WSTe in R3m was studied in HSEsol, where its computed lowest direct bandgap equals 1.967 eV.
Within r2SCAN, Mo1 O12 W3 in Amm2, #38 (-2.4% [010] uniaxial strain) is found to have a volume per atom of 14.0 A^3/atom.
ZrSi5Ge5C in Cm was studied in PET-OMAD-S (machine-learned potential), where its modulus of rigidity (Hill average) equals 31.90 GPa, its VRH Young's modulus equals 85.19 GPa, its Poisson's ratio from the Hill-averaged bulk and shear moduli equals 0.336, its aggregate compressional wave velocity VP equals 5.548 km s⁻¹, its transverse elastic wave velocity in the polycrystal equals 2.761 km s⁻¹ and its Debye temperature ΘD from the average sound velocity equals 339.4 K.
Sr4As2O in I4/mmm (+1.5% uniaxial strain along [110]) was studied in PBEsol (remark: without LO-TO splitting), where its highest phonon wavenumber at q = 0 (without LO–TO splitting) equals 347 cm-1.
C1 O1 Sn2 in R-3m, #166 was studied in PBE, where its formation enthalpy equals 0.32 eV per atom.
Within PBE, vanadium dioxide(R) is found to have an electronic DOS in a window of about ±0.2 eV centered on the Fermi energy of 0.513 states/eV per atom and a spin polarisation of the electronic states near the Fermi level of 96.19 %.
Within PBE, C14 Laves phase TiFe2 (uniaxially strained by +3.6% along [0001], zero transverse strain) (remark: doubtful) is found to have a net magnetization of 0.92 μ_B/atom.
Within B3LYP, In2GaAlN4 in P-42m is found to have a computed lowest direct bandgap of 2.207 eV.
W2SSe3 in P3m1 (-2.4% biaxial strain in the (0001) plane) was studied in rev-vdW-DF2, where its energy difference ΔE with respect to the unstrained lattice equals 18.46 meV/atom and its avg. in-plane stress (+ = tension) equals -6.341 GPa.
Within PW91, Be4MnZn in F-43m is found to have a volume per atom of 9.5 A^3/atom.
Ca1 Li1 Nb1 O6 Sn1 in F-43m, #216 was studied in HSE06@PBE, where its computed energy band gap equals 5.56 eV.
Within rev-vdW-DF2, Pb4SSeTe2 in Pm is found to have an electron band mass of 0.15 mₑ.
Ga2 Li1 in P6/mmm, #191 was studied in SevenNet-0 (machine-learned potential), where its formation enthalpy equals -0.28 eV per atom.
lanthanum scandate (LaScO3) in P3m1, #156 (external pressure of 4 GPa) was studied in HSE06, where its computed energy band gap equals 5.14 eV. Experiment gives LaScO3 (Pnma) at ambient pressure a band gap of 6.0 eV (onset of optical conductivity).
S1 Se3 Sn2 in P-3m1, #164 was studied in optB88-vdW, where its volume per atom equals 25.5 A^3/atom.
Within rev-vdW-DF2, Ge1 Se2 Sn1 in R-3m, #166 (sheared by +5.4% between the [11-20] and [1-100] axes) is found to have a computed energy band gap of 0.00 eV.